wurtzite LiBr was studied in PET-MAD-S 1.6 (machine-learned potential), where its V/N equals 24.9 A^3/atom. Experimentally, LiBr (Fm-3m) has a volume of 20.81 Å³/atom (diffraction).
Within LAK, CaMg2PBi in P3m1 (ε_biax = +2.4% in the (11-20) plane) is found to have an electron effective mass m* of 0.40 mₑ.
LiAgMgTe2 in C2/m was studied in DFT-PBEsol, where its V/N equals 27.7 A^3/atom.
Within PET-OMat-S (machine-learned potential), MnSnTa2O8 in C2/m (+1.6% biaxial strain in the (100) plane) is found to have an E(ε) − E(0) of 2.939 meV/atom and an average in-plane stress (tensile positive) of 1.883 GPa.
A 2D sheet of Hf2PtS5Se was studied in WC, where its theoretical energy gap equals 1.07 eV.
Within DFT-r2SCAN, AlCd2InO5 in P63/mmc is found to have an E_form of -1.65 eV/atom.
Within HSE06@PBE, CdHg2Te3 in C2 is found to have a theoretical energy gap of 0.85 eV.
zinc-blende AlP in F-43m (+1.6% biaxial strain in the (111) plane) was studied in GFN1-xTB (tight binding), where its E(ε) − E(0) equals 4.781 meV/atom and its average in-plane stress (tensile positive) equals 2.204 GPa.
Within DFT-PBE, KF in Fm-3m is found to have a theoretical minimum direct band gap of 6.289 eV. When KF (Fm-3m) is measured, the band gap is 10.8 eV.
Within PET-OMAD-S (machine-learned potential), TaSi4C5 in R3m is found to have a V/N of 11.1 A^3/atom.
ruthenarsenite (RuAs) (-2% uniaxial strain parallel to [001]) was studied in DFT-r2SCAN, where its density of electronic states g(E) within roughly 0.2 eV on either side of the Fermi level equals 0.773 states/eV per atom, its E(ε) − E(0) equals 2.874 meV/atom and its uniaxial stress (+ tensile, − compressive) equals -2.586 GPa.
Within DFT-r2SCAN, HfTaN2 in P-6m2 is found to have a density of electronic states g(E) within roughly 0.2 eV on either side of the Fermi level of 0.327 states/eV per atom.
Within PBE+D3(BJ), Bi2Te3 in R-3m (remark: doubtful: the gap is so narrow that the bands may be inverted) is found to have an electron effective mass m* of 0.08 mₑ. As measured, it has an electron mass of 0.58 m_e (tetradymite, density-of-states).
Within DFT (LDA), MoPt2-type VPt2 (ε_biax = +2.4% in the (100) plane) is found to have a V/N of 14.3 A^3/atom. Experimentally, unstrained VPt2 (Immm) has a volume of 14.39 Å³/atom (diffraction).
CrHfCN in R3m was studied in DFT-PBE (remark: not the ground state), where its magnetic moment equals 0.57 μB/atom.
Within DFT-r2SCAN, Mn2AlB2 MAB phase (remark: doubtful: it includes the strain energy of another functional's geometry) is found to have an E_form of -0.36 eV/atom.